Simulation summary

r²SCAN gives Mo substituting for Zr in Sc3ZrSn2N2 in P3m1 (1 in 4) an energy of substitution of 2.41 eV. GGA-PBEsol gives a LaCo$_{2}$P$_{2}$(1 0 0) slab in P4/nmm (6.0 Å film) a density of electronic states g(E) within roughly 0.2 eV on either side of the Fermi level of 0.775 states/eV per atom and a largest atomic spin magnetic moment of 0.000 μ_B. SCAN+rVV10 predicts that a neutral $\mathrm{Ar_{i}}$ center in ZrRh$_{5}$Si in P4/mmm (28-atom cell) has a density of electronic states g(E) within roughly 0.4 eV on either side of the Fermi level of 0.673 states/eV per atom. HSE predicts that the (010) surface of Ga2AlAsTe3 in Cm (8.2 Å film) has a calculated E$_{g}$ of 1.84 eV. v2-sregTM gives an ordered In$_{0.6}$Ga$_{0.4}$Te(1 1 0) slab in I4/mmm (12.1 Å film) a density of electronic states g(E) within roughly 0.2 eV on either side of the Fermi level of 0.391 states/eV per atom. When bulk CdTe (phase not stated) is measured, the band gap is 1.44 eV (298 K, one of two polymorphs). HSE12+SOC gives the (101) surface of CdTe in P42/mnm (11.9 Å film) a calculated E$_{g}$ of 2.23 eV. BLYP gives the (100) surface of SrLa5In6 in Immm (8.3 Å film) a density of electronic states g(E) within roughly 0.2 eV on either side of the Fermi level of 1.160 states/eV per atom. GGA-PBEsol predicts that a neutral $\mathrm{V_{Cu}}$ center in PdCu$_{4}$Sb in F$\bar{4}$3m (24-atom cell) has a density of electronic states g(E) within roughly 0.4 eV on either side of the Fermi level of 0.439 states/eV per atom. TASK predicts that a neutral In vacancy in Ni4CuIn in F-43m (24-atom cell) (remark: not the ground state; doubtful) has a density of electronic states g(E) within roughly 0.4 eV on either side of the Fermi level of 0.938 states/eV per atom. MS0 predicts that the (110) surface of NaLi2Sb in Fm-3m (21.5 Å film) has an E$_{vac}$ − E$_{VBM}$ of 3.81 eV. r²SCAN predicts that V$_{5}$W$_{3}$Sn in Imm2 has an average nearest-neighbor distance around W (CN = 2) of 2.535 Å. r²SCAN gives a $\mathrm{Ta_{Nb}}$ center in Ti$_{2}$NbZn in P4/mmm (1 in 8) a cell parameter a of 4.057 Å, a cell parameter along the c axis of 3.950 Å, an average nearest-neighbor distance at the 12-coordinate dopant site of 2.840 Å and a relative change in mean atomic volume of -0.034 %. GGA-PBEsol predicts that the (11-20) surface of MgPb3S4 in R-3m (6.1 Å film) has a surface energy of 0.61 J m⁻². HSE gives ordered Cu$_{2}$Te$_{0.5}$Se$_{2.5}$ in Pmmn a density of electronic states g(E) within roughly 0.4 eV on either side of the Fermi level of 0.467 states/eV per atom. HSE12s predicts that a slab model of the (110) surface of VWFe$_{2}$ (about 8 Å thick, with Ru for the outermost Fe) has a density of electronic states g(E) within roughly 0.2 eV on either side of the Fermi level of 0.577 states/eV per atom. Measurements on bulk In3PAs2 (alloy, F-43m) find a band gap of 0.7 eV (0 K, transmission edge and photoluminescence). HSE predicts that the (100) surface of In3PAs2 in Imm2 (6.4 Å film) has a calculated direct gap E$_{g}$,dir of 1.548 eV. HISS gives a $\mathrm{Bi_{Mo}}$ center in BaMoO$_{3}$ in P6$_{3}$/mmc (1 in 8) a density of electronic states g(E) within roughly 0.4 eV on either side of the Fermi level of 0.220 states/eV per atom. r²SCAN predicts that a neutral $\mathrm{V_{Zn}}$ center (site 2 of 3) in Ba$_{4}$PdZn$_{3}$ in Pmm2 (32-atom cell) has a largest displacement magnitude among host-lattice atoms of 0.381 Å. r²SCAN predicts that a neutral $\mathrm{V_{Cr}}$ center (site 2 of 2) in Cr$_{3}$Mn$_{3}$O$_{8}$ in C2/m (28-atom cell) (remark: not the ground state) has a total spin magnetic moment of the cell of 40 μ_B and a largest atomic spin magnetic moment of 4.072 μ_B. SevenNet-0 (machine-learned potential) predicts that ordered Rb$_{2.5}$K$_{1.5}$ThSe$_{4}$ in P1 has a ΔH$_{f}$ of -1.43 eV atom⁻¹. mTASK predicts that a free-standing 2D crystal of PdTeO$_{3}$ in P2$_{1}$/m (2 layers) has an E$_{vac}$ − E$_{VBM}$ of 4.33 eV. HISS gives the (101) surface of Mg4ZnIn5 in P4/mmm (9.4 Å film) (remark: doubtful: it includes the strain energy of another functional's geometry) a surface energy of 0.63 J m⁻². r2SCAN+SOC predicts that a $\mathrm{Ti_{Cu}}$ center in L11 PtCu in R$\bar{3}$m (1 in 16) has a density of electronic states g(E) within roughly 0.4 eV on either side of the Fermi level of 0.472 states/eV per atom. In experiments on Cu0.75Ni0.25 (alloy, Fm-3m), the band gap is 0 eV (metallic, no gap). r²SCAN gives NiCu$_{3}$ in Pmmn a calculated E$_{g}$ of 0.00 eV.